Q: What does HSE03 give for B3 BeTe?
A: The computed band-gap energy is 2.52 eV.
When it is measured, the band gap is 2.8 eV.

Task: estimate the PBE+D3(BJ) result for ordered WSe1.75Te0.25 (Cm).
Answer: a 26.54 angstrom, b 3.308 angstrom, lattice parameter c 5.723 angstrom, ρ 9.584 g cm⁻³, mean NN distance 2.551 angstrom and lattice angle β of the conventional cell 102.4 °

Q: What does HSE06 give for LiGaS2 (P-3m1) (+1.5% biaxial strain in the (0001) plane)?
A: The computed direct band gap is 2.973 eV.
Measurements on LiGaS2 (Pna21) find an optical gap of 4.02 eV (at 80 K, from a Tauc plot of absorption, on a single crystal).

Q: What does HSEsol give for ordered Ga0.5Al0.5N (P3m1)?
A: The computed direct band gap is 4.188 eV.